DFT-PBE predicts that InAlN$_{2}$ (#156) has an elastic constant C33 of 317.6 GPa, an elastic constant C44 of 62.36 GPa, a Poisson's ratio (Hill average) of 0.286, a Vickers hardness (empirical estimate) of 11.39 GPa, a longitudinal speed of sound in a polycrystal of 6.876 km/s and a transverse speed of sound in a polycrystal of 3.766 km/s.
DFT-PBE gives CsRb (#123) (-3.6% biaxial strain in the (001) plane) (remark: doubtful) a volume of 103.6 Å³ per atom.
DFT-PBE gives YPt$_{2}$Si$_{2}$ (#129) a lattice constant a of 4.199 Å, a lattice constant c of 9.872 Å, a density of 10.21 g/cm³ and a mean distance to the nearest neighbour of 2.579 Å.
DFT-PBEsol gives a nanosheet of TiSSe (+2% biaxial strain in its plane) a work function of 5.45 eV.
rSCAN gives ScHf$_{2}$Nb (#25) a density of states within about 0.2 eV of the Fermi level of 0.802 states/eV per atom and a mean Fermi velocity of 3.274 10⁵ m/s.
DFT-r2SCAN predicts that NaCl-type yttrium monoantimonide (at 1.5 GPa) has a density of states within about 0.2 eV of the Fermi level of 0.113 states/eV per atom.
GW (G0W0@PBE) gives InGa$_{2}$AlP$_{4}$ (#38) (-3% biaxial strain in the (100) plane, other dimensions held) a theoretical band gap of 1.75 eV.
DFT-PBE gives potassium metaniobate (#99) (+0.75% biaxial strain in the (001) plane) a volume of 13.7 Å³ per atom. When unstrained KNbO3 (P4mm) is measured, the volume is 12.98 Å³/atom (diffraction).
DFT-PBEsol gives cadmium dichromium tetraoxide (#227) (on the lattice of CoCr2O4) a theoretical band gap of 0.52 eV.
DFT-PBEsol predicts that BaSnO2S (P4/mmm) has a theoretical band gap of 0.00 eV.
DFT-r2SCAN gives ScAl3N4 (Cm) (+1% biaxial strain in the (100) plane) a volume of 11.4 Å³ per atom.
DFT (LDA) predicts that wurtzite indium monophosphide has a theoretical band gap of 0.66 eV. As measured, InP (P63mc) has a band gap of 1.42 eV (nanostructure, 300 K, photoluminescence).
SevenNet-l3i5 (machine-learned potential) gives mercury(II) sulfide (#186) (+1% uniaxial strain along [11-20]) a volume of 27.2 Å³ per atom. Experimentally, unstrained HgS (F-43m) has a volume of 25.05 Å³/atom (diffraction).
DFT-PBE gives BaCu$_{2}$Se$_{2}$ (#139) a theoretical smallest direct gap of 0.446 eV. When BaCu2Se2 (Pnma) is measured, the band gap is 1.8 eV (powder, 295 K, diffuse reflectance).
PW91 gives Li$_{2}$AgCl$_{3}$ (#71) (remark: doubtful: it includes the strain energy of another functional's geometry) a formation energy of -1.39 eV per atom.
DFT-r2SCAN predicts that Sn$_{2}$ZnO$_{3}$ (#12) has a formation energy of -1.37 eV per atom.